Calculated properties

r2SCAN meta-GGA run on Pd3Bi2 [Pmmn] finished: B0 = 110 GPa
r2SCAN meta-GGA run on D019 Fe3Sn finished: largest atomic magnetic moment = 2.78 μB, saturation magnetisation μ_0M_s = 1.64 T, spin polarization ratio at the Fermi energy (absolute value) = 33 %, ferromagnetic stabilization energy relative to the lowest competing magnetic order = 49 meV per magnetic atom; vs lab value: ordered moment = 2.27 μB (D0_19, for Fe, 77 K), saturation magnetisation = 1.48 T (300 K)
r2SCAN meta-GGA run on CuOs2Ti4V [P4/mmm] finished: largest atomic magnetic moment = 1.72 μB, saturation magnetisation μ_0M_s = 0.18 T, spin polarization ratio at the Fermi energy (absolute value) = 29 %, ferromagnetic stabilization energy relative to the lowest competing magnetic order = 13 meV per magnetic atom
r2SCAN meta-GGA run on I5KLi4 [I-4] finished: mass per unit volume = 3.13 g/cm3, energy relative to competing phases = 38 meV atom⁻¹, E_coh = 2.76 eV per atom
r2SCAN meta-GGA run on MnFeB2 [Amm2] finished: largest atomic magnetic moment = 2.47 μB, saturation magnetisation μ_0M_s = 1.55 T, spin polarization ratio at the Fermi energy (absolute value) = 19 %, ferromagnetic stabilization energy relative to the lowest competing magnetic order = 43 meV per magnetic atom; vs lab value: MnFeB2 (alloy, Pnma): saturation moment per atom = 0.6816 μB (magnetometry)
r²SCAN+U fit to orders, Monte Carlo run on CoF6PdRb2 [Fm-3m], transition: Curie finished: TC (energy-mapping method) = 359 K
r2SCAN meta-GGA run on Sc5As3P [P4/nmm] finished: energy relative to competing phases = 25 meV atom⁻¹, E_coh = 5.02 eV per atom
r²SCAN+U run on BaFe2O4 [P31m] finished: mean atomic volume = 15.8 A^3/atom; vs lab value: BaFe2O4 (Cmc21): volume = 15.47 Å³/atom (diffraction)
r²SCAN+U+rVV10 run on Cl6CuTl2V [P-3m1] finished: mass per unit volume = 5.18 g/cm3, energy relative to competing phases = 3 meV atom⁻¹
GW (G0W0@r²SCAN) run on CdAl2SeS3 [Pc], start: r²SCAN finished: computed bandgap energy = 4.37 eV
r2SCAN meta-GGA run on NbV2O6 [C2/m] finished: E_f = -2.75 eV per atom
DFT (PBE) run on CsTe [Pm-3m] finished: total magnetic moment per atom = 0.50 μB/atom